Computed values

Compound & Space group & Case & Method & Remark & Ionization potential [eV] & experimental value \\
\hline
greenockite (CdS) & - & (101̄0) surface plane, film 7.3 angstroms in thickness & DFT (PBE) & - & 5.96 & CdS (P63mc): ionisation energy 7.26 eV (photoemission) \\
Sn₃SiGe₂C₆ & Cm, No. 8 & (010) surface plane, film 15.3 angstroms in thickness & HSE06@PBE & - & 5.49 & - \\
ZrO₂ & - & film with its surfaces parallel to the (100) planes, thickness ≈ 9 Å & LAK & - & 5.41 & - \\
zincblende GaAs & F4̄3m, No. 216 & (110) surface plane, film 22.0 angstroms in thickness & SCAN & - & 5.07 & ionisation energy 5.56 eV ((110) face) \\
ZrAsBr & P3m1 & sheet, 2 layers & DFT (r2SCAN) & doubtful & 4.63 & - \\
InSbSeTe₂ & R3m, No. 160 & two-dimensional crystal, 1L & r2SCAN+D3(BJ) & - & 5.61 & - \\
ZnO & - & film with its surfaces parallel to the (110) planes, t ≈ 10 Å, outermost Zn atoms replaced with Cd & DFT (PBE) & - & 5.28 & - \\
ordered Sn₀.₂Ge₀.₈S₀.₂Te₀.₈ & R3m, No. 160 & (112̄0) surface plane, film 8.4 angstroms in thickness & DFT (PBEsol) & - & 4.70 & - \\
In₃PAs₂ & P3m1, No. 156 & (112̄0) surface plane, film 8.5 angstroms in thickness & DFT (PBEsol) & - & 5.01 & - \\
ordered Cd₀.₅Mg₀.₅S₀.₅Se₀.₅ & R3m, No. 160 & (112̄0) surface plane, film 8.4 angstroms in thickness & HSE06@PBE & - & 6.81 & - \\
2H-GaSb & - & (112̄0) surface plane, film 10.7 angstroms in thickness & DFT (LDA) & - & 4.87 & GaSb (F-43m): ionisation energy 4.76 eV \\
HfGeO4 & Cmmm & (100) surface, 6.5 Å film & DFT (r2SCAN) & - & 8.44 & - \\
chalcopyrite CdSnAs₂ & I4̄2d, No. 122 & (110) surface plane, film 4.3 angstroms in thickness & HSE06+D3(BJ) & - & 5.66 & - \\
Sn₃PbO₄ & - & two-dimensional crystal & r2SCAN+rVV10 & doubtful & 5.78 & - \\
2H beta-GaSe & - & two-dimensional crystal, number of layers: 2 & PBE0@PBE & - & 6.21 & GaSe (phase not stated): ionisation energy 5.4 eV \\
GeSb₂SeTe₃ & R3m, No. 160 & two-dimensional crystal, 1L & rev-vdW-DF2 & doubtful & 5.25 & - \\
antifluorite Rb2Se & Fm-3m & (110) surface, 11.5 Å film & DFT (PBE) & - & 3.34 & - \\
ScCu3In2O6 & C2/m & (010) surface, 4.9 Å film & r2SCAN+D3(BJ)-ATM & - & 4.54 & - \\
Si₃CGe₂ & P3m1, No. 156 & (112̄0) surface plane, film 3.6 angstroms in thickness & DFT (PBE) & - & 4.78 & - \\
rocksalt RbBr & - & (110) surface plane, film 14.9 angstroms in thickness & DFT (LDA) & - & 5.64 & - \\
HfTiO4 & Pmn21 & (100) surface, 5.8 Å film & vdW-DF-cx & - & 7.68 & - \\
MgScGaO₄ & R3m, No. 160 & (112̄0) surface plane, film 6.6 angstroms in thickness & hybrid DFT (HSE06) & - & 6.89 & - \\
1T-SnSe₂ & - & two-dimensional crystal, number of layers: 2 & r2SCAN+D3(BJ) & - & 6.26 & - \\
Mo₃SSe₃Te₂ & Cm, No. 8 & two-dimensional crystal, number of layers: 2 & PBE+D3(BJ) & doubtful & 5.06 & - \\